- Cd2Zn4SeTe5 (space group P3m1): GGA-PBEsol lowest zone-center optical phonon frequency (negative if imaginary) 21.80 cm-1
- La$_{2}$Sb$_{2}$O$_{4}$I$_{3}$Br (space group #107): OFR2 electron effective mass m* 0.27 m0
- BaAgAlGa$_{2}$ (space group #44), on the lattice of BaAgInGa2: vdW-DF DOS near E$_{F}$ (about ±0.2 eV) 0.426 states/eV per atom
- PdPtSn$_{2}$S$_{6}$ (space group #8): HSE calculated smallest direct gap 2.328 eV
- AgCuZn$_{4}$ (space group #12), -1.5% biaxial strain in the (100) plane: GGA-PBEsol volume per atom 13.6 A^3/atom
- Pb$_{2}$AlTaO$_{6}$ (space group #123), P4/mmm order with 33% unlike pairs: HSE volume per atom 12.2 A^3/atom
- NbMo$_{3}$ (space group #71): HSE03 volume per atom 15.9 A^3/atom
- Hf$_{2}$TiCrN$_{4}$ (space group #25), +0.8% biaxial strain in the (100) plane: GGA-PBEsol DOS near E$_{F}$ (about ±0.2 eV) 0.386 states/eV per atom, spin polarization P close to the Fermi level 0.15 %, max. atomic spin moment m$_{s}$ 2.146 μ_B, ΔE vs. the undeformed cell 1.973 meV per atom, mean in-plane normal stress in the tension-positive convention 4.348 GPa
- CaLaMn4As4 (space group P4/mmm): GGA-PBEsol (remark: without LO-TO splitting) ω$_{max}$(Γ) 300 cm-1
- MnNi$_{5}$Fe$_{2}$ (space group #139), -2% biaxial strain in the (001) plane: r²SCAN total magnetic moment per atom 1.53 μ_B/atom
- KSrAs (space group #129): GGA-PBEsol elastic constant C$_{13}$ 15.88 GPa, elastic constant C$_{33}$ 32.04 GPa, elastic constant C$_{44}$ 1.22 GPa, median energy of optical excitations 3.287 eV, ν$_{VRH}$ 0.374
- C$_{11}$H$_{7}$N (space group #4), +2.25% biaxial strain in the (001) plane, other dimensions held: rVV10 direction-averaged hole mass m$_{h}$ (harmonic mean) 2.990 m0, ΔE vs. the undeformed cell 0.773 meV per atom, mean in-plane normal stress in the tension-positive convention 0.512 GPa
- MgMn$_{4}$Se$_{2}$Te$_{3}$ (space group #119), spins alternating (110) planes: HSE calculated electronic band gap 2.79 eV
- Sn$_{6}$Si$_{3}$C (space group #119), at 2 GPa: LDA calculated electronic band gap 0.00 eV
- InS (space group Pnnm): GGA-PBEsol (remark: doubtful: it relaxed to a cell whose proportions differ from the given one's by over 8%) electron effective mass m* 0.24 m0; vs expt.: electron mass = 0.4 m_e (orthorhombic)
- Ba$_{5}$SrTi$_{4}$O$_{14}$ (space group #38), +1% uniaxial strain along [001]: GGA-PBEsol volume per atom 13.9 A^3/atom
- Sr$_{2}$CrTaO$_{6}$ (space group #127), spins alternating (100) planes: B1WC calculated smallest direct gap 2.317 eV, max. atomic spin moment m$_{s}$ 2.725 μ_B
- CuOCl (space group #33): rVV10 formation enthalpy -0.54 eV atom⁻¹
- Ti$_{2}$AlO$_{5}$ (space group #63): r²SCAN lattice parameter along the a axis 3.774 Å, cell length b 9.488 Å, c-axis length 9.659 Å, ρ 3.893 g/cm³, average nearest-neighbor distance 1.889 Å
- Mn$_{2}$SnGe (space group #107): r²SCAN volume per atom 14.9 A^3/atom
- Li$_{9}$BiSb$_{2}$ (space group #71), +1.5% biaxial strain in the (001) plane, other dimensions held: r²SCAN calculated electronic band gap 0.91 eV
- Hf5Zn (space group P4/mmm): GGA-PBEsol DOS near E$_{F}$ (about ±0.2 eV) 1.162 states/eV per atom, modulus of rigidity (Hill average) 49.35 GPa, polycrystalline Young's modulus (Hill) 129.2 GPa, elastic constant C$_{11}$ 179.6 GPa, elastic constant C$_{12}$ 61.45 GPa, elastic constant C$_{13}$ 98.39 GPa
- Na2PdBr6 (space group R-3): PET-MAD-S 1.6+D3(BJ) (machine-learned potential) formation enthalpy -1.17 eV atom⁻¹
- FeZn$_{6}$ (space group #225), spins ferromagnetic: MS2 volume per atom 14.1 A^3/atom
- CuSiSbS (space group R3m): HSE volume per atom 22.1 A^3/atom
- Ti2Nb2AgCu5 (space group P4mm): r2SCAN+rVV10 DOS near E$_{F}$ (about ±0.2 eV) 0.627 states/eV per atom, spin polarization P close to the Fermi level 2.77 %, max. atomic spin moment m$_{s}$ 0.340 μ_B
- MnCo$_{3}$Pt$_{2}$Ni$_{2}$ (space group #115), at 12 GPa: r2SCAN+rVV10 total magnetic moment per atom 1.42 μ_B/atom
- Cs$_{2}$InBiBr$_{6}$ (space group #225), +1% biaxial strain in the (001) plane: GW (G₀W₀@r2SCAN) calculated smallest direct gap 2.001 eV
- tellurantimony (antimony(III) telluride): PBEsol+D3(BJ) volume per atom 30.6 A^3/atom; vs expt.: volume = 31.97 Å³/atom (302 K, diffraction)
- rock-salt TaC (space group Fm-3m), -3.6% biaxial strain in the (111) plane: MS-B86bl volume per atom 10.6 A^3/atom; vs expt.: unstrained TaC (Fm-3m): volume = 11.04 Å³/atom (diffraction)
- As$_{2}$Te$_{5}$ (space group #12): HSE06+D3(BJ) DOS near E$_{F}$ (about ±0.2 eV) 0.044 states/eV per atom
- Sr$_{2}$Rh$_{2}$GeSi (space group #99), -3% biaxial strain in the (001) plane, other dimensions held: HSE DOS near E$_{F}$ (about ±0.2 eV) 0.374 states/eV per atom